DFT results

Compound; Space group; System; Functional; Remark; Highest optical phonon frequency at Γ [cm^-1]; experiment
TaSSe; P-6m2; -; rev-vdW-DF2; without LO-TO splitting; 389; -
Mg₂CdZn₃O₆; Cm; -; MACE-MPA-0+D3(BJ) (machine-learned potential); without LO-TO splitting; 567; -
ordered MgS₀.₅Se₀.₅; P-4m2; -; vdW-DF2; without LO-TO splitting; 331; -
2H-WS₂; -; -; r²SCAN+rVV10; without LO-TO splitting; 442; highest zone-centre phonon = 438.3 cm⁻¹ (powder, 300 K, infrared reflectance)
NbVN₂; Pmm2; -; PBE; without LO-TO splitting; 612; -
WTaTe₄; P-6m2; -; rev-vdW-DF2; without LO-TO splitting; 228; -
GeSi7; Cm; -; PBEsol; without LO-TO splitting; 501; -
hcp Ag; P6₃/mmc; +1.2% biaxial strain parallel to (10-10); SCC-DFTB (tight binding); without LO-TO splitting; 106; -
VTaO4; R-3m; -; PBE; without LO-TO splitting; 661; -
LiFeP; P4/nmm; -; vdW-DF2; without LO-TO splitting; 381; -
cubic Laves phase CaAl₂; -; under 0.5 GPa; CHGNet 0.3.0 (machine-learned potential); without LO-TO splitting; 300; -
MoSi2-type Hf₂Cu; I4/mmm; +1.6% biaxial strain parallel to (001); SevenNet-l3i5 (machine-learned potential); without LO-TO splitting; 148; -
wurtzite ZnO; -; -2% [11-20] uniaxial strain; PBE; without LO-TO splitting; 515; ZnO (P63mc): highest zone-centre phonon = 552 cm⁻¹ (the silent B1 mode, at 10 K, by inelastic neutron scattering, on a single crystal)
ordered W₀.₅Mo₀.₅S₁.₅Se₀.₅; P3m1; +1.5% biaxial strain parallel to (0001); PBE+D3(BJ); without LO-TO splitting; 437; -
zinc-blende GaSb; F-43m; +1.5% [111] uniaxial strain; PET-OMAD-S (machine-learned potential); without LO-TO splitting; 213; GaSb (F-43m): highest zone-centre phonon = 226 cm⁻¹ (by Raman scattering, on a bulk sample)
Si2N2O; Cmc21; +1% biaxial strain in the (001) plane; MACE-MPA-0 (machine-learned potential); without LO-TO splitting; 1012; -
ordered CaZr₀.₅Ti₀.₅O₃; Fm-3m; -; PBEsol; without LO-TO splitting; 886; -
P₂WO₈; Pnnm; -; PET-OMat-S (machine-learned potential); without LO-TO splitting; 1273; -
Si2GeSn; P3m1; at 1 GPa; r2SCAN; without LO-TO splitting; 464; -
ZrGeO4; P-421m; -; PBE; without LO-TO splitting; 765; ZrGeO4 (I41/a): highest zone-centre phonon = 802 cm⁻¹ (powder, Raman spectroscopy)
MoAsBr; R3m; under 0.5 GPa; LDA; without LO-TO splitting; 312; -
TaNbC2; R-3m; -; PET-OMat-S (machine-learned potential); without LO-TO splitting; 654; -
Cu₆CSe; P-6m2; -; PET-MAD-S 1.6 (machine-learned potential); without LO-TO splitting; 707; -
anti-Ruddlesden–Popper Ca₄As₂O; -; -; PET-OMAD-S (machine-learned potential); without LO-TO splitting; 428; -